* trigonal YScInN3 (yttrium scandium indium nitride) (space group P3m1), applied [11-20]–[1-100] shear of +1.5%: DFT (PBE) static dielectric constant ε0 51.0
* tetragonal ordered Si0.5Ge0.5 (space group I-4m2): vdW-DF-cx D(E) averaged from about 0.2 eV below to about 0.2 eV above EF 0.358 states/eV per atom
* hexagonal Ni4InGe (nickel indium germanide) (space group P-6m2): DFT (PBEsol) heat of formation -0.17 eV/atom
* ThSn (space group Pm-3m): DFT (r2SCAN) heat of formation -0.43 eV/atom
* rhombohedral TiVO3 (titanium vanadium oxide) (space group R3c): DFT-LDA (remark: not the ground state) magnetic moment 0.24 Bohr magnetons per atom
* tetragonal AgAlTe2 (silver aluminum telluride) (space group I-42d), (001)-plane biaxial strain: +1.6%: DFT (PBE) (remark: doubtful) average ε∞ 8.828, static refractive index n(0) averaged over directions 2.971
* rhombohedral ordered Ge0.1Si0.9 (space group R3m): Tersoff (force field) isotropic shear modulus μ (Hill approximation) 52.66 GPa, isotropic Young's modulus in the Voigt–Reuss–Hill (VRH) scheme 133.4 GPa, single-crystal elastic constant C11 176.5 GPa, single-crystal elastic constant C12 60.71 GPa, single-crystal elastic constant C13 49.27 GPa, single-crystal elastic constant C33 187.1 GPa
* cubic TiCrC2 (titanium chromium carbide) (space group Fd-3m): DFT (PBE) D(E) averaged from about 0.4 eV below to about 0.4 eV above EF 0.615 states/eV per atom, spin polarization near EF 30.62 %, largest on-site spin moment 0.909 μ_B
* monoclinic ordered YTa0.5Nb0.5O4 (space group C2), (010)-plane biaxial strain: +1.5%: MACE-MPA-0 (machine-learned potential) mean atomic volume 13.0 A^3/atom
* rhombohedral Li2NbBiO6 (lithium niobium bismuth oxide) (space group R3), -1% uniaxial deformation along [0001]: LAK me* 0.70 m_0
* moissanite-6H (SiC): MEAM (force field) relative energy E_rel (reference: R3m structure) -0.21 meV per atom
* La2O2Se (space group P-3m1), +1% uniaxial strain along [0001]: PET-OMat-S (machine-learned potential) E(ε) − E(0) 0.825 meV per atom, applied uniaxial stress (σ > 0 for tension) 1.212 GPa
* orthorhombic ordered Ga0.25Al0.75As (space group Amm2), (100)-plane biaxial strain: +2.4%: GW (G0W0 from PBE) calculated band gap 1.56 eV [lab value: unstrained Ga0.25Al0.75As (alloy, F-43m): band gap = 2.0 eV (300 K, indirect, Schottky barrier photoresponse)]
* orthorhombic ordered AlP0.5As0.5 (space group Pmn2_1): PET-OMat-S+D3(BJ) (machine-learned potential) bulk modulus B 81 GPa
* In2SeS (space group R3m), +1.5% uniaxial strain along [0001], other dimensions held: PBE+D3(BJ) nearest-neighbor distance averaged over all atoms 2.601 Å, minimum distance from S to its nearest neighbors 2.558 Å, longest center-to-vertex distance in the S coordination polyhedron 2.558 Å
* WS2 (tungsten sulfide), ultrathin sheet, under an in-plane biaxial strain of +0.75%: DFT (PBEsol) E_vac − E_CBM 3.94 eV
* WMoS4 (space group P-6m2), +1.2% uniaxial strain along [0001]: HSE06@PBE calculated band gap 1.36 eV [lab value: unstrained WMoS4 (alloy, P63/mmc): band gap = 1.4 eV (photoluminescence at ambient conditions)]
* NbCo2NiSi2 (space group Pmn21): DFT (PBEsol) mean atomic volume 12.0 A^3/atom
* Sn2Ge3Si3 (space group P3m1): DFT (PBEsol) single-crystal elastic constant C44 33.47 GPa, Hill-averaged Poisson ratio 0.258, empirical Vickers hardness estimate 5.697 GPa, polycrystalline longitudinal sound velocity 5.021 km/s, polycrystalline transverse sound velocity 2.869 km/s, Debye temperature (elastic) 327.1 K
* orthorhombic TiZr2Ta5Si4 (titanium zirconium tantalum silicide) (space group Cmm2), -1% uniaxial deformation along [010]: DFT (r2SCAN) mean atomic volume 16.6 A^3/atom
* hexagonal Sm-Co-Al compound SmCo2Al3 (space group P6/mmm), (0001)-plane biaxial strain: +1%: DFT (PBEsol) (remark: doubtful) D(E) averaged from about 0.2 eV below to about 0.2 eV above EF 2.143 states/eV per atom, spin polarization near EF 68.11 %
* tetragonal GePbO2 (space group P4mm): vdW-DF-cx softest optical mode frequency at q = 0 (negative if unstable) 92.49 cm^-1
* orthorhombic La3NbO7 (lanthanum niobium oxide) (space group Cmcm), (001)-plane biaxial strain: -3.6%: DFT (PBE) calculated band gap 2.70 eV [lab value: unstrained La3NbO7 (phase not stated): band gap = 3.9 eV (powder)]
* Ta6O (space group C2/m): DFT (PBEsol) D(E) averaged from about 0.2 eV below to about 0.2 eV above EF 0.523 states/eV per atom
* cubic Eu-Pd-Cd-Hg compound EuPdCdHg (space group F-43m): DFT (PBEsol) calculated band gap 0.00 eV
* rhombohedral CaSnSe2 (calcium tin selenide) (space group R-3m), (11-20)-plane biaxial strain: +2.25%: mBJ calculated lowest direct band-gap energy E_dir 1.656 eV
* tetragonal ordered Hf0.5Zr0.5Se2 (space group P4/mmm): rSCAN (remark: doubtful) D(E) averaged from about 0.2 eV below to about 0.2 eV above EF 0.205 states/eV per atom
* trigonal SnGe2 (tin germanide) (space group P3m1): DFT (PBEsol) single-crystal elastic constant C33 110.9 GPa, single-crystal elastic constant C44 29.75 GPa
* 211 MAX phase AlNb2C, (11-20)-plane biaxial strain: -3%: DFT (PBE) lattice parameter along the a axis 3.065 Å, c 13.52 Å, mass per unit volume 6.615 g/cm³, nearest-neighbor distance averaged over all atoms 2.309 Å, minimum distance from Al to its nearest neighbors 2.801 Å, longest center-to-vertex distance in the Al coordination polyhedron 3.190 Å [lab value: unstrained AlNb2C (MAX phase, P63/mmc): a = 3.1, c = 13.8 Å; unstrained AlNb2C (P63/mmc): density = 6.34 g/cm³ (polycrystal)]
* MgCu2-type Fe2Zr, uniaxial strain ∥ [110]: -2.25%, transverse dimensions constant: optB88-vdW magnetic moment 0.88 Bohr magnetons per atom [lab value: unstrained Fe2Zr (C15, Fd-3m): saturation moment per atom = 1.07 μB]
* rock-salt CaTe, +2% uniaxial deformation along [001]: DFT (r2SCAN) E(ε) − E(0) 3.142 meV per atom, applied uniaxial stress (σ > 0 for tension) 1.527 GPa
* orthorhombic PbSO4 (space group Pmn2_1): AM05 me* 0.79 m_0